First-principles data

CaPb5 (P4/mmm) / DFT (r2SCAN) / bulk modulus B0: 43 GPa
L10 PtHg / DFT (r2SCAN) / bulk modulus B0: 164 GPa
Hf3SnN (Cmcm) / DFT (r2SCAN) / bulk modulus B0: 155 GPa
LiMo4N5 (R3m) / DFT (r2SCAN) / bulk modulus B0: 252 GPa
CuMg2ScTe4 (I-42m) / r2SCAN+rVV10 / bulk modulus B0: 44 GPa
Zr2NiOsSb2 (P-4m2) / DFT (r2SCAN) / bulk modulus B0: 146 GPa
GeBrCl2 (P4/mmm) / r2SCAN+rVV10 / bulk modulus B0: 40 GPa
Ag2HgSnS4 (I-42m) / r2SCAN+rVV10 / bulk modulus B0: 61 GPa
Li5V4N8 (P1) / DFT (PBEsol) / bulk modulus B0: 81 GPa
alpha-PbO2-type GeO2 (Pbcn) / DFT (r2SCAN) / bulk modulus B0: 263 GPa [experiment: bulk modulus = 256 GPa (powder, diamond-anvil X-ray diffraction)]
ordered Mg3As1.5P0.5 (P-3m1) / r2SCAN+rVV10 / bulk modulus B0: 61 GPa
Os2TaGa (Fm-3m) / r2SCAN+rVV10 / bulk modulus B0: 299 GPa